First-principles data

lithium azide (LiN3), (010) face, film thickness 11.5 Å
functional: r2SCAN+rVV10
calculated smallest direct gap: 4.252 eV

anti-K2NiF4-type K4OBr2, (100) face, film thickness 7.7 Å
functional: PBEsol+D3
calculated smallest direct gap: 0.996 eV

Rb2CdO2 in Pbcn, (001) surface, 6.3 Å film
functional: SG4
calculated smallest direct gap: 0.975 eV

monoclinic BiSb3SeTe5 in Cm
functional: HSE06@PBE
calculated smallest direct gap: 0.425 eV

tetragonal K2LaReN4 in I-4, (100) face, film thickness 12.1 Å
functional: PBEsol
calculated smallest direct gap: 2.268 eV

orthorhombic calcium orthostannate in Pbam, (100) face, film thickness 5.7 Å
functional: HSE06
calculated smallest direct gap: 2.800 eV
measured: bulk Ca2SnO4 (Pbam): band gap = 5.05 eV

monoclinic Sb6S3Se2Te4 in Cm, 2D form, 2-layer slab
functional: r2SCAN+rVV10
calculated smallest direct gap: 0.646 eV

orthorhombic BaBi2O6 in Fddd, (010) face, film thickness 8.1 Å
functional: HSE06
calculated smallest direct gap: 2.926 eV
measured: bulk BaBi2O6 (P-31m): band gap = 2.6 eV (powder, 295 K, diffuse reflectance)